compound  symmetry  lab value  method  volume [Å³ per atom]
MgNH  P4/nmm  MgNH (P6/m): volume 11.87 Å³/atom (300 K, diffraction)  r2SCAN+rVV10  11